DFT-PBE gives Hf9ReMn3As (P63/mmc) a cell volume per atom of 19 Å³/atom.

DFT-PBE gives yttrium orthoaluminate (No. 167) a computed band gap of 5.0 eV.

PBE+U predicts that AlNiMg2O5 (No. 46) has a formation energy from the elements of -2.5 eV atom⁻¹.

DFT (LDA) predicts that MoAsBr (No. 187) has an electronic DOS in a window of about ±0.2 eV centered on the Fermi energy of 0.991 states/eV per atom.

DFT (LDA) gives ordered Ta0.5Nb0.5C (No. 166) (at the lattice parameters of HfNbC2) a computed band gap of 0.0 eV.

DFT-PBE predicts that Sc4AlN5 (R-3m) has a lattice parameter a of 3.137 Å, a unit-cell edge length c of 38.26 Å, a crystal density of 4.229 g/cm³, a mean nearest-neighbour (NN) spacing of 2.206 Å, a shortest center-to-vertex distance in the Al coordination polyhedron of 2.136 Å and a longest center-to-vertex distance in the Al coordination polyhedron of 2.136 Å.

GFN1-xTB (tight binding) gives zinc-blende germanium carbide (No. 216) a cell volume per atom of 12 Å³/atom.

rSCAN predicts that lanthanum hexaboride (No. 221) has a cell volume per atom of 10 Å³/atom. Experiment gives it a volume of 10.26 Å³/atom (diffraction).